Simulation summary

When NaCuH2S2 in Pccm (+1% biaxial strain in the (010) plane, other dimensions held) is calculated with DFT (PBE), the calculated band gap Eg is 1.6 eV. We ran HSE06@PBE on Ga3B3N5As in Cm (+0.8% uniaxial strain along [100]) and found that its calculated band gap Eg is 1.5 eV. When trigonal GeSi₃O₈ in P3 ((0001) in-plane biaxial strain of +2.4%) is calculated with PBE0@PBE, the calculated band gap Eg is 7.3 eV. When trigonal Ga₂NAs in P3m1 ((0001) in-plane biaxial strain of +1.2%) is calculated with hybrid DFT (HSE06), the calculated band gap Eg is 0.0 eV. When In3AlO6 in R3 (+1.2% biaxial strain in the (10-10) plane) is calculated with DFT (PBE), the calculated band gap Eg is 1.5 eV. When hexagonal CsLuS₂ in P6₃/mmc (+3% (0001) biaxial strain, out-of-plane dimension fixed) is calculated with hybrid DFT (HSE06), the calculated band gap Eg is 3.2 eV. We ran DFT (PBEsol) on tetragonal Ba₂ZrTiO₆ in P4/mmm ((001) in-plane biaxial strain of -3%) and found that its calculated band gap Eg is 1.9 eV. Measurements on unstrained Ba2ZrTiO6 (alloy, Pm-3m) find a band gap of 3.3 eV (diffuse reflectance). When orthorhombic Pb₈S₂Se₃Te₃ in Pmm2 is calculated with DFT (r2SCAN), the calculated band gap Eg is 0.7 eV. When WMoS2Se2 in P3m1 (-4.5% biaxial strain in the (0001) plane) is calculated with hybrid DFT (HSE06), the calculated band gap Eg is 1.3 eV. When WMoS2Se2 (alloy, P63/mmc) is measured, the optical gap is 1.74 eV (nanostructure, UV-Vis absorbance). When monoclinic In₅GaP₃As₃ in Cm is calculated with rSCAN, the calculated band gap Eg is 0.6 eV. We ran HSE06@PBE on Zn3S2Se in C222 (+1.2% uniaxial strain along [010]) and found that its calculated band gap Eg is 1.9 eV. When hexagonal WMoSe₄ in P-6m2 is calculated with HSE06@PBE, the calculated band gap Eg is 1.4 eV. As measured, Mo0.5W0.5Se2 (monolayer, P63/mmc) has an optical gap of 1.63 eV (monolayer, 12 K, photoluminescence). When hexagonal copper gallium oxide in P6₃/mmc (in the unit cell of CuInO₂) is calculated with DFT (PBE), the calculated band gap Eg is 0.0 eV. As measured, unstrained CuGaO2 (delafossite) has an optical gap of 3.6 eV (direct absorption edge). We ran PBE0 on triclinic Sc₃Al₂InN₆ in P1 (Cm ordering) and found that its calculated band gap Eg is 3.1 eV. When Sc2Pt8GaSb in R3m (at 6 GPa) is calculated with DFT (PBE), the calculated band gap Eg is 0.0 eV. When Li2CuSb in F-43m (-1% biaxial strain in the (001) plane) is calculated with hybrid DFT (HSE06), the calculated band gap Eg is 1.0 eV.